compound	space group	method	calculated band gap [eV]	experimental value
B2AsP	R3m	HSE06	1.75	-
KSbP2S6	P2_1, no. 4	r2SCAN	2.55	band gap 2.9 eV (powder, 295 K, UV-vis diffuse reflectance)
Os6Cr2C	P-3m1, no. 164	r2SCAN	0.00	-
Al2ZnCsAs3	P4_2/mmc, no. 131	HSE06	1.00	-
ZnLaSiH	P4/nmm, no. 129	HSE06	0.00	-
IrNi2Ba2	R-3m, no. 166	r2SCAN+rVV10	0.00	-
Ba5ZrNb3O13	I4mm	r2SCAN	0.00	-
Li2O2	P-62m, no. 189	HSE06	4.18	Li2O2 (P63/mmc): optical gap 3.0 eV (powder, 295 K, UV/Vis diffuse reflectance)
pyrochlore TaKO3	-	DD-r2SCANH with spin-orbit coupling	5.89	band gap 4.6 eV (powder)
ZrHf2B2C2	R-3m, no. 166	r2SCAN	0.00	-
Mn2K3O8	R3m, no. 160	HSE06	0.94	-
HgAsP	I2_12_12_1, no. 24	r2SCAN	0.00	-
GdOBr	P4/nmm, no. 129	HSE06	5.56	-
InAl3O6	R3	r2SCAN	4.50	-
HfTiO4	P2/c	G0W0 with spin-orbit coupling	5.18	HfTiO4 (orthorhombic, Pbcn): optical gap 3.42 eV (film, as deposited, indirect allowed transition, XPS Hf:Ti 0.48:0.52, optical absorption)
LiFe2F7	P21/c	r2SCAN+U	3.74	-